Calculations on rhombohedral HgAl2Se2 [R-3m, rhombohedral] (on the lattice of HgGa2Se2) with HSE yield a theoretical smallest direct gap of 2.365 eV.

Calculations on cubic Na2PdH6 [Fm-3m, cubic] with MS0 yield a theoretical smallest direct gap of 4.338 eV.

With HSE, we obtain for Cd2HgZnSe3S [Pmm2] (+1.2% biaxial strain in the (001) plane) a theoretical smallest direct gap of 1.156 eV, a ΔE vs. the undeformed cell of 1.239 meV/atom and a mean in-plane normal stress in the tension-positive convention of 0.617 GPa.

Calculations on monoclinic HfTiSe4 [P2/m, monoclinic] (+2% biaxial strain in the (100) plane, other dimensions held) with r²SCAN yield a theoretical smallest direct gap of 0.328 eV.

Calculations on monoclinic CsLiMgO2 [C2/m, monoclinic] with DD-RSH-CAM yield a theoretical smallest direct gap of 6.891 eV.

Calculations on orthorhombic Cu2SiO3 [Cmc21, orthorhombic] with r²SCAN (remark: doubtful) yield a theoretical smallest direct gap of 1.607 eV.

Calculations on Rb2HfBr6 [Fm-3m] (on the lattice of Rb2HfCl6) with mBEEF yield a theoretical smallest direct gap of 3.585 eV.

Calculations on hexagonal NaBaP [P-62m, hexagonal] with GW (G0W0@PBEsol) yield a theoretical smallest direct gap of 1.517 eV.

With GGA-PBEsol, we obtain for NaBaSF [P4/nmm] (+1.2% uniaxial strain along [001]) a theoretical smallest direct gap of 3.230 eV.

With GW (G0W0@r²SCAN), we obtain for rhombohedral In2Al3N5 [R3m, rhombohedral] a theoretical smallest direct gap of 2.064 eV.

Calculations on CsCaScF6 [P-6] with revTPSS yield a theoretical smallest direct gap of 6.041 eV.

With HSE, we obtain for monoclinic yttrium pentaphosphide [P21/m, monoclinic] (+1.6% uniaxial strain along [010], other dimensions held) a theoretical smallest direct gap of 1.347 eV, a ΔE vs. the undeformed cell of 2.875 meV/atom and a longitudinal stress in uniaxial tension (+) or compression (−) of 2.825 GPa.

With HSE, we obtain for K4SiGeSb4 [I222] a theoretical smallest direct gap of 1.033 eV.

Calculations on diamond (carbon) (+1.2% biaxial strain in the (110) plane) with GGA-PBEsol yield a theoretical smallest direct gap of 5.236 eV. Experimentally, unstrained C (diamond, Fd-3m) has a smallest direct gap of 7.3 eV (298 K).

With HSE03, we obtain for trigonal Mg2SSe [P3m1, trigonal] a theoretical smallest direct gap of 3.668 eV.

Calculations on orthorhombic AsPO4 [Cmcm, orthorhombic] with vdW-DF3-opt2 yield a theoretical smallest direct gap of 4.145 eV.

Calculations on Y2Sc2AlN5 [R-3m] with DFT-LDA (remark: doubtful: the gap is so narrow that the bands may be crossed or inverted) yield a theoretical smallest direct gap of 1.055 eV.

With QSGW, we obtain for cubic rubidium calcium bromide a theoretical smallest direct gap of 7.813 eV.

Calculations on tetragonal CdZnSi2As4 [I-4, tetragonal] (+1% biaxial strain in the (100) plane) with PBE0 yield a theoretical smallest direct gap of 2.253 eV, a ΔE vs. the undeformed cell of 1.602 meV/atom and a mean in-plane normal stress in the tension-positive convention of 1.116 GPa.

Calculations on triclinic C4F12P2 [P-1, triclinic] with HSE06+D3(BJ) yield a theoretical smallest direct gap of 5.387 eV, a polycrystalline shear modulus in the Voigt-Reuss-Hill approximation of 2.64 GPa, a Hill-averaged Young's modulus of 6.85 GPa and a Voigt-Reuss-Hill Poisson ratio ν_VRH of 0.295.

Calculations on monoclinic Mg3Al3Sb3SO2 [Cm, monoclinic] (on the lattice of Cd3Al3Sb3SO2) with r²SCAN yield a theoretical smallest direct gap of 0.288 eV.

With DD-r²SCANH, we obtain for tetragonal BaO2 [I4/mmm] (-2% uniaxial strain along [100]) a theoretical smallest direct gap of 5.149 eV.

With HSE, we obtain for monoclinic InAl3SbAs3 [Pm, monoclinic] a theoretical smallest direct gap of 1.367 eV and a hole effective mass (harmonic mean over directions) of 0.246 mₑ.

Calculations on trigonal Mg3Zn3SeTe5 [P3m1, trigonal] with B3LYP yield a theoretical smallest direct gap of 1.898 eV.

Calculations on trigonal Cs2La2SSe3 [P3m1, trigonal] with evGW0@r²SCAN yield a theoretical smallest direct gap of 3.967 eV.

Calculations on tetragonal Sn5S4Se [I4/mmm, tetragonal] with HSE (remark: doubtful: the gap is so narrow that the bands may be crossed or inverted) yield a theoretical smallest direct gap of 0.048 eV. As measured, SnS0.8Se0.2 (alloy, orthorhombic, Pnma) has a smallest direct gap of 1.2 eV (film, UV-Vis transmission).

With DFT-LDA, we obtain for tetragonal Zn4SSe3 [I-42m, tetragonal] a theoretical smallest direct gap of 1.569 eV.

With HSEsol, we obtain for wakefieldite (yttrium orthovanadate) (+1.5% uniaxial strain along [001], other dimensions held) a theoretical smallest direct gap of 4.322 eV. In experiments on unstrained YVO4 (zircon, I41/amd), the band gap is 3.8 eV (single crystal, optical absorption and reflectance).

With HSE, we obtain for tetragonal CsRbTe [P4/nmm, tetragonal] (-3% biaxial strain in the (001) plane) a theoretical smallest direct gap of 2.652 eV.

With HSEsol, we obtain for scheelite scandium vanadate a theoretical smallest direct gap of 3.873 eV. Experiment gives ScVO4 (I41/amd) an optical gap of 3.49 eV (77 K, lowest band of the luminescence excitation spectrum).

Calculations on rhombohedral In7PAs6 [R3m, rhombohedral] (+2% uniaxial strain along [11-20]) with HISS yield a theoretical smallest direct gap of 0.798 eV, a ΔE vs. the undeformed cell of 3.113 meV/atom and a longitudinal stress in uniaxial tension (+) or compression (−) of 1.807 GPa.

With HISS, we obtain for trigonal MoBr6 [P-31m, trigonal] a theoretical smallest direct gap of 0.978 eV.